First-principles data

## Bi2Ge3O9 (space group P6_3/m, No. 176)
r2SCANh results
elastic constant C33: 77.0 GPa
elastic constant C44: 30.5 GPa
elastic constant C66: 48.3 GPa

## sinoite (disilicon dinitride oxide)
LAK results
elastic constant C33: 378 GPa
elastic constant C44: 152 GPa
elastic constant C66: 81.8 GPa

## magnesite (MgCO3) (space group R-3c)
r2SCAN+D3 results
elastic constant C33: 164 GPa
elastic constant C44: 61.7 GPa
elastic constant C66: 98.9 GPa
lab value: C33 = 156 GPa (magnesite, 298 K), C44 = 54.8 GPa (magnesite, 298 K), C66 = 93 GPa (Brillouin scattering)

## Cr (space group Im-3m)
r2SCAN+D4 results
elastic constant C33: 316 GPa
elastic constant C44: 110 GPa
elastic constant C66: 110 GPa
lab value: C44 = 99 GPa (bcc, 298 K)